DFT results

CoPtNi in Imm2, no. 44 was studied in MACE-MPA-0 (machine-learned potential), where its V/N equals 13 Å^3/atom.
Within PBE, In2AlN3 in Cmc21 (-1.6% biaxial strain in the (100) plane) is found to have a V/N of 14 Å^3/atom.
Si2N2O in Cmc21 (-1.6% biaxial strain in the (001) plane) was studied in LDA (remark: doubtful), where its hole effective mass (harmonic mean over directions) equals 3.161 m_e.
ordered Hf₀.₅Ti₀.₅B in Pmc2₁, no. 26 (-1% uniaxial strain along [100]) was studied in PBEsol, where its V/N equals 12 Å^3/atom.
Pb₄MgSnTe₆ in P3̄m1, no. 164 (on the lattice of Pb4CdSnTe6) was studied in MACE-MPA-0 (machine-learned potential), where its GH equals 20.13 GPa, its Young's modulus (Voigt–Reuss–Hill average) equals 51.32 GPa, its C11 equals 60.98 GPa, its C12 equals 22.95 GPa, its C13 equals 28.69 GPa and its C33 equals 59.80 GPa.
rock-salt zinc telluride was studied in PBEsol, where its mass density equals 7.104 g cm⁻³, its average distance from each atom to its closest neighbor equals 2.825 angstrom, its lattice parameter along the a axis equals 5.651 angstrom and its smallest separation between any zinc atom and another atom equals 2.825 angstrom. Experiment gives ZnTe (cubic, F-43m) a density of 5.636 g/cm³ (single crystal, 298 K).
CoNiGeSi in Pmc21 (+3% uniaxial strain along [100]) was studied in LDA, where its D(E) averaged from about 0.2 eV below to about 0.2 eV above EF equals 0.331 states/eV per atom.
AlB2-type tantalum diboride in P6/mmm, no. 191 was studied in PET-MAD-S 1.6 (machine-learned potential), where its frequency of the lowest Γ-point optical mode (negative values denote imaginary frequencies) equals 417.7 cm⁻¹.
Within PBE, Fe₃Pt₂Co₃ in P4̄m2, no. 115 is found to have an E_form of -0.1 eV/atom.
Within PBEsol, cubic niobium(III) nitride is found to have a C44 of 83.05 GPa, a VRH Poisson's ratio of 0.311, a longitudinal sound speed in the polycrystalline material of 7.865 km/s, a polycrystalline transverse sound velocity of 4.116 km/s and an elastic-constant Debye temperature TD of 624.0 K. When NbN (Fm-3m) is measured, the C44 is 117 GPa (295 K, neutron scattering), the Poisson's ratio is 0.26 (sound velocity) and the Debye temperature is 363 K (calorimetric, heat capacity). When NbN (hexagonal epsilon-NbN, P63/mmc) is measured, the longitudinal speed of sound is 8.77 km/s (ceramic, 300 K, ultrasonic interferometry) and the transverse speed of sound is 4.91 km/s (ceramic, 300 K, ultrasonic interferometry).
Within PET-OMat-S+D3(BJ) (machine-learned potential), Sb₂Se₂Te in R3̄m, no. 166 (+2% biaxial strain in the (0001) plane) is found to have a frequency of the lowest Γ-point optical mode (negative values denote imaginary frequencies) of 63.62 cm⁻¹.
PbSnSe₂ in R3̄m, no. 166 (on the lattice of PbSnS2) was studied in PBE (remark: without LO-TO splitting), where its highest Γ-point phonon frequency equals 155 cm⁻¹.